Simulation summary

## Ni1 Ti1 Zr2(110) surface (P4mm), 4.4 Å film
DFT (r2SCAN) results
theoretical electronic band gap: 0.00 eV

## Cd3 S2 Te1(101̄0) surface (P6₃mc), 7.4 Å film
r2SCAN+rVV10 results
theoretical electronic band gap: 1.26 eV

## EuAuAs (P63/mmc), (11-20) surface, 8.8 Å film
hybrid DFT (HSE06) results
remark: doubtful
theoretical electronic band gap: 0.20 eV
experiment: bulk EuAuAs (P63/mmc): band gap = 0 eV (metallic, no gap)

## C1 Hf2 Se1(112̄0) surface (P6₃/mmc), 6.8 Å film
HSEsol results
theoretical electronic band gap: 0.00 eV

## Mn1 Ni5 Zn6 (Immm)
DFT (r2SCAN) results
theoretical electronic band gap: 0.00 eV

## NbRuP (Pnma), (001) surface, 10.7 Å film
hybrid DFT (HSE06) results
theoretical electronic band gap: 0.00 eV

## SrMg2Al2N4 (Cm)
v2-sregTM results
theoretical electronic band gap: 2.72 eV

## Au4In (I4/m), (100) surface, 9.9 Å film
r2SCAN+D3(BJ) results
theoretical electronic band gap: 0.00 eV

## Ag5Al2 (I4/mmm), (110) surface, 8.7 Å film
hybrid DFT (HSE06) results
theoretical electronic band gap: 0.00 eV

## Al1 Ge1 P1 Sr2 (P2₁/m)
hybrid DFT (HSE06) results
theoretical electronic band gap: 0.73 eV

## ordered Cs₀.₅Li₀.₅I(001) surface (P4/nmm), 10.5 Å film
evGW0@PBEsol results
theoretical electronic band gap: 5.99 eV

## N2 S2 Sr5(010) surface (C2/m), 4.9 Å film
hybrid DFT (HSE06) results
theoretical electronic band gap: 1.61 eV